Na3GaS3 [P21/c]; r2SCAN, of the electrons alone, at long wavelengths; optical birefringence 0.036; n 1.916
Li2GeF6 [P42/mnm]; r2SCAN0, of the electrons alone, at long wavelengths; optical birefringence 0.011; n 1.406
pyrochlore Y2Ti2O7; HSE06, of the electrons alone, at long wavelengths; optical birefringence 0.000; n 2.202 [experiment: refractive index = 2.34 (quoted bulk value)]
BaBe3O4 [P-62c]; HSE06, of the electrons alone, at long wavelengths; optical birefringence 0.024; n 1.759